Simulation summary

With HSE06, we obtain for CsCl-type iron monosilicide (-2% equibiaxial strain in (111)) (remark: without LO-TO splitting) a highest Γ-point phonon frequency of 377 cm⁻¹. Measurements on unstrained FeSi (cubic, P213) find a highest zone-centre phonon of 466 cm⁻¹ (single crystal, 20 K, infrared reflectivity with Kramers-Kronig analysis).
With GGA-PBEsol, we obtain for Mg2Na2PAs (P4mm) (remark: without LO-TO splitting) a highest Γ-point phonon frequency of 338 cm⁻¹.
Calculations on MgBaOS (P63mc) with HSE06 (remark: without LO-TO splitting) yield a highest Γ-point phonon frequency of 651 cm⁻¹.
Calculations on ZnMgY2Cs2Se6 (Amm2) with r²SCAN (remark: without LO-TO splitting) yield a highest Γ-point phonon frequency of 343 cm⁻¹.